bcc molybdenum (001) surface, 7.9 Å film | WC | electronic density of states near the Fermi level (within about 0.2 eV) 1.420 states/eV per atom
Na3AsSe4 (No. 114) | revPBE | cell volume per atom 27.5 Å³ per atom
copper indium ditelluride (CuInTe2) (No. 12), (010) slab, 6.2 Å film | PBE | electronic density of states near the Fermi level (within about 0.2 eV) 0.798 states/eV per atom
ZrSn3S8 (R-3m), P substituting for S (next to 3 Sn), 1 in 16 | r2SCAN | energy of substitution 2.08 eV
In2Al2AsSb3 (Pmm2), neutral As-on-Sb antisite (site 1 of 2), 32-atom cell | PBE | mean outward NN displacement Δr around the defect -0.141 Å | maximum change in position of a host atom 0.163 Å
Cd2ZnSSe2 (No. 119) | r2SCAN | unit-cell edge length a 4.149 Å | unit-cell parameter c 17.82 Å
AlInO3 (No. 161), V_O (q = 0) center, 40-atom cell, from the pure elements | LDA | E_f 5.27 eV
B20 CoSi (P213), (001) surface, 4.4 Å film | rSCAN (remark: doubtful: it includes the strain energy of another functional's geometry) | surface energy per unit area 2.00 J/m^2
Ga2AsSb (No. 26) | PBE | unit-cell edge length a 4.223 Å | lattice parameter b 7.301 Å | unit-cell parameter c 6.950 Å | mass per unit volume 5.210 g/cm³ | average nearest-neighbor distance 2.543 Å | shortest interatomic contact 2.494 Å
Ba6SnSiO10 (No. 121) | PBE0 (remark: doubtful: it includes the strain energy of another functional's geometry) | energy of mixing ΔE_mix (reference states: Ba3SiO5 and Ba3SnO5, both in space group I4/mcm) 19.42 meV per atom
In3GaSe3S (Pm) | PBE+D3 (remark: doubtful: it includes the strain energy of another functional's geometry) | energy of mixing ΔE_mix (reference states: In3GaSe4 and In3GaS4, both in space group Pm) -0.233 meV per atom
α-tin(II) selenide (No. 62), atomically thin sheet, 1 layer | HSE06 | computed direct band gap 1.487 eV; vs measured: bulk SnSe (orthorhombic layered, Pnma): smallest direct gap 1.06 eV (single crystal, 300 K, spectroscopic ellipsometry)
Zr3N2 (0001) surface (No. 167), 7.8 Å film | r2SCAN (remark: doubtful: it includes the strain energy of another functional's geometry) | surface energy per unit area 2.60 J/m^2
Ca4CTeI2 (No. 12) | HSE06@PBE | computed direct band gap 1.837 eV
cobalt(II) metavanadate (CoV2O6) (No. 12), v_V (q = 0) center, 27-atom cell | PBEsol | net spin magnetisation per cell 10 μB | maximum local spin moment 2.418 μB
NaSbTe2 (11-20) surface (No. 166), 6.5 Å film | PBE0@PBE | electron affinity 3.75 eV
Li4H3O3Br (No. 11) | PBE | computed electronic band gap 4.56 eV
C49-titanium disilicide (001) surface, 3.6 Å film | r²SCAN+rVV10 | electron work function 4.44 eV; vs measured: TiSi2 (Fddd): work function 3.95 eV
zirconium chloronitride (ZrNCl) (No. 166), Se_Cl center, 1 in 8 | PBE+D3(BJ) | unit-cell edge length a 3.602 Å | unit-cell parameter c 27.71 Å | average of the 6 shortest interatomic distances from the doping site 2.999 Å | volume change per atom 0.699 %
Sn3GeO4 (No. 4) | revTPSS (remark: doubtful: it includes the strain energy of another functional's geometry) | E_f -1.22 eV/atom
RuMo2IrSi8 (No. 65) | PW91 (remark: doubtful: it includes the strain energy of another functional's geometry) | energy of mixing ΔE_mix (reference states: RuMo3Si8 and RuIr3Si8, both in space group Cmmm) 27.99 meV per atom
GaAlO3 (R3c), neutral Al vacancy, 40-atom cell | PBEsol | net spin magnetisation per cell 3 μB | maximum local spin moment 0.340 μB
Sn3Se2Te (No. 164), V_Sn (q = 0) center (next to 3 Se and 3 Te), 24-atom cell, from the pure elements | PBEsol | E_f 0.92 eV
palladium diphosphide (PdP2) (No. 15), (001) slab, 12.4 Å film | r2SCAN | electron work function 5.13 eV